formula & symmetry & system & experiment & theory & remark & formation energy [eV/atom] \\
\hline
In3GaSb4 & Cm & - & - & DFT-r2SCAN & doubtful: it includes the strain energy of another functional's geometry & -0.22 \\
CdInAlS$_{4}$ & R3m & isolated sheet, 1-layer-thick film & - & PET-MAD-S 1.6+D3(BJ) (machine-learned potential) & - & -0.94 \\
antifluorite magnesium stannide & Fm$\bar{3}$m & - & formation enthalpy = -80.5 kJ/mol (CaF2 type (C1), 298 K) & DFT-PBE & - & -0.19 \\
Mg$_{3}$WO$_{6}$ & P2$_{1}$/c & - & - & DFT-r2SCAN & - & -2.76 \\
ordered Cd$_{0.5}$Hg$_{0.5}$Te & P3m1 & - & - & DFT-PBEsol & - & -0.24 \\
VW$_{2}$Si$_{6}$ & C2/m & - & - & MACE-MPA-0 (machine-learned potential) & - & -0.40 \\
monoclinic GaTe & C2/m & - & formation enthalpy = -78.8 kJ/mol (298 K, calorimetry) & PBE+D3(BJ) & - & -0.32 \\
ScGaIn$_{2}$O$_{6}$ & R3 & - & - & DFT-PBEsol & doubtful: it includes the strain energy of another functional's geometry & -2.10 \\
ordered Zr$_{0.5}$Hf$_{0.5}$O$_{2}$ & I$\bar{4}$m2 & - & - & DFT-PBE & - & -3.46 \\
TiSnSe$_{4}$ & P2/m & isolated sheet, 1-layer-thick film & - & PET-MAD-S 1.6 (machine-learned potential) & doubtful: it includes the strain energy of another functional's geometry & -0.79 \\
TiRuNb$_{2}$O$_{8}$ & C222 & - & - & MACE-MPA-0 (machine-learned potential) & - & -2.39 \\
MgCr$_{2}$Se$_{4}$ & Fd$\bar{3}$m & - & - & DFT-PBEsol & - & -0.68 \\
ordered Sn$_{0.5}$Ge$_{0.5}$S$_{0.5}$Se$_{0.5}$ & P2$_{1}$/m & - & - & PET-OMat-S (machine-learned potential) & doubtful: it includes the strain energy of another functional's geometry & -0.33 \\
ordered Ta$_{0.5}$Nb$_{0.5}$As$_{0.25}$P$_{0.75}$ & Cm & - & - & LAK & doubtful: it includes the strain energy of another functional's geometry & -0.89 \\
InAlS$_{3}$ & Cm & - & - & revPBE+D3(BJ) & doubtful: it includes the strain energy of another functional's geometry & -0.92 \\
ottemannite tin sesquisulfide & - & - & formation enthalpy = -254.5 kJ/mol (powder, 298 K, Knudsen effusion mass loss) & PET-OMat-S (machine-learned potential) & - & -0.42 \\
ordered Na$_{0.5}$Li$_{0.5}$Se$_{0.5}$S$_{0.5}$ & P3m1 & - & - & PET-OMat-S (machine-learned potential) & - & -0.84 \\
In2AlP3 & P3m1 & - & - & PET-OMat-S (machine-learned potential) & - & -0.34 \\
ordered GaP$_{0.25}$As$_{0.5}$Sb$_{0.25}$ & Cm & - & - & DFT-PBE & doubtful: it includes the strain energy of another functional's geometry & -0.27 \\
C40 tungsten disilicide & - & - & WSi2 (I4/mmm): formation enthalpy = -22.2 kcal/mol (298 K) & DFT-r2SCAN & doubtful: it includes the strain energy of another functional's geometry & -0.23 \\
γ′-TiCo$_{3}$ & - & - & - & SevenNet-l3i5 (machine-learned potential) & - & -0.31 \\
Cs$_{6}$CuAgO$_{2}$ & P$\bar{6}$m2 & - & - & DFT-r2SCAN & - & -0.60 \\
MnGaAlSe$_{4}$ & R3m & isolated sheet, 1-layer-thick film & - & vdW-DF-C09 & doubtful: it includes the strain energy of another functional's geometry & -0.44 \\
ordered Mg$_{0.5}$Zn$_{0.5}$O & P4/mmm & - & - & DFT-r2SCAN & doubtful: it includes the strain energy of another functional's geometry & -2.30 \\
Cu$_{2}$NiSn & Pmn2$_{1}$ & - & Cu2NiSn (alloy, Fm-3m): formation enthalpy = -56.39 kJ/mol (298 K, tin solution drop calorimetry) & DFT-PBE & doubtful: it includes the strain energy of another functional's geometry & 0.02 \\
WMoO6 & Pmn21 & sheet, 1 layer & - & DFT-PBE & doubtful: it includes the strain energy of another functional's geometry & -1.99 \\
ordered In$_{0.5}$Al$_{0.5}$As$_{0.25}$Sb$_{0.75}$ & Pmm2 & - & - & DFT-PBEsol & doubtful: it includes the strain energy of another functional's geometry & -0.13 \\
PtNi$_{3}$Si$_{4}$ & Pm & - & - & DFT-PBEsol & - & -0.62 \\
WGeSi & I4mm & - & - & DFT-PBE & doubtful: it includes the strain energy of another functional's geometry & -0.07 \\
Sn$_{3}$S$_{3}$Te$_{2}$Se & - & isolated sheet & - & DFT-PBE & - & -0.21 \\
TaVNb$_{2}$O$_{10}$ & Cm & - & - & DFT-r2SCAN & - & -2.82 \\
zinc-blende CdSe & F-43m & - & CdSe (hexagonal, P63mc): formation enthalpy = -136 kJ/mol & DFT-r2SCAN & - & -0.75 \\